DFT results

tetragonal Lu5Pt2Sn in No. 140
functional: DFT (PBE)
energy of formation: -0.90 eV/atom

orthorhombic Pt3P2 in No. 72
functional: r2SCAN meta-GGA
energy of formation: -0.43 eV/atom

orthorhombic CoIrCl6 in No. 22
functional: r2SCAN+rVV10
energy of formation: -0.83 eV/atom

tetragonal NiPtAs in No. 129
functional: r2SCAN meta-GGA
energy of formation: -0.16 eV/atom

orthorhombic Y2Ru2Al in No. 65
functional: r2SCAN meta-GGA
energy of formation: -0.33 eV/atom

Cs2PdPt2S4 in Fmmm
functional: r2SCAN+rVV10
energy of formation: -0.89 eV/atom

hexagonal CaMgSi in No. 194
functional: r2SCAN meta-GGA
energy of formation: -0.41 eV/atom

orthorhombic LaRhGe in No. 62
functional: DFT (PBEsol)
energy of formation: -0.92 eV/atom

ThCr2Si2-type SmCo2Si2
functional: r2SCAN meta-GGA
energy of formation: -0.73 eV/atom

tetragonal Mg2Zr3Zn4 in No. 139
functional: DFT (PBE)
energy of formation: -0.21 eV/atom

tetragonal LuZrF7 in No. 113
functional: r2SCAN meta-GGA
energy of formation: -4.15 eV/atom

orthorhombic CeTaC2 in No. 62
functional: DFT (PBEsol)
energy of formation: -0.45 eV/atom

cubic Ir7Al in No. 225
functional: DFT (PBEsol)
energy of formation: -0.22 eV/atom

cubic Sc4Rh7Ge6 in No. 229
functional: r2SCAN meta-GGA
energy of formation: -0.98 eV/atom

cubic ZrW in No. 221
functional: r2SCAN+rVV10
energy of formation: 0.32 eV/atom

KBaI3 in R-3
functional: r2SCAN+rVV10
energy of formation: -1.86 eV/atom

monoclinic LiCrGe2O6 in No. 8
functional: r2SCAN+U
energy of formation: -2.09 eV/atom

RhGeP in P21/c
functional: r2SCAN meta-GGA
energy of formation: -0.51 eV/atom

CdI2-type GeI2
functional: r2SCAN+D4
energy of formation: -0.31 eV/atom
experiment: formation enthalpy -92 kJ/mol (298 K)

orthorhombic YRhSi in No. 62
functional: r2SCAN+rVV10
energy of formation: -1.12 eV/atom

tetragonal Ni2B in No. 140
functional: DFT (PBE)
energy of formation: -0.29 eV/atom
experiment: formation enthalpy -63.8 kJ/mol (tetragonal, 298 K)

orthorhombic GeS in No. 36
functional: r2SCAN+D4
energy of formation: -0.28 eV/atom
experiment: GeS (Pnma): formation enthalpy -69 kJ/mol, or -0.358 eV/atom (298 K)

Eu3O4Br in P4/mmm
functional: r2SCAN meta-GGA
energy of formation: -2.90 eV/atom
experiment: Eu3O4Br (Cmcm): formation enthalpy -2500 kJ/mol (give or take 0.028, at 298 K, from vapour pressures by Knudsen effusion)

tetragonal CsCdPO4 in No. 82
functional: r2SCAN+rVV10
energy of formation: -2.17 eV/atom

GeO in Pnma
functional: vdW-DF3-opt2
energy of formation: -1.27 eV/atom
experiment: GeO (phase not stated): formation enthalpy -261.9 kJ/mol (298 K)

orthorhombic Ra2Sc2O5 in No. 46
functional: r2SCAN meta-GGA
energy of formation: -3.30 eV/atom

tetragonal CdP2H4 in No. 122
functional: r2SCAN+rVV10
energy of formation: -0.07 eV/atom

monoclinic TlSi2P2 in No. 12
functional: r2SCAN+rVV10
energy of formation: -0.12 eV/atom

wurtzite GaAs in P63mc
functional: r2SCAN meta-GGA
energy of formation: -0.44 eV/atom
experiment: GaAs (F-43m): formation enthalpy -71 kJ/mol (298 K)

orthorhombic BaGdPt2 in No. 59
functional: r2SCAN meta-GGA
energy of formation: -1.03 eV/atom

orthorhombic AcRhGe in No. 62
functional: r2SCAN meta-GGA
energy of formation: -0.81 eV/atom

orthorhombic MnAlSi in No. 43
functional: r2SCAN meta-GGA
energy of formation: -0.26 eV/atom